Calculations on scheelite-type calcium molybdate ((001)-plane biaxial strain: +2%) with HSE06 yield a calculated electronic band gap of 4.9 eV. Measurements on unstrained CaMoO4 (I41/a) find a band gap of 4.76 eV (single crystal, optical absorption edge).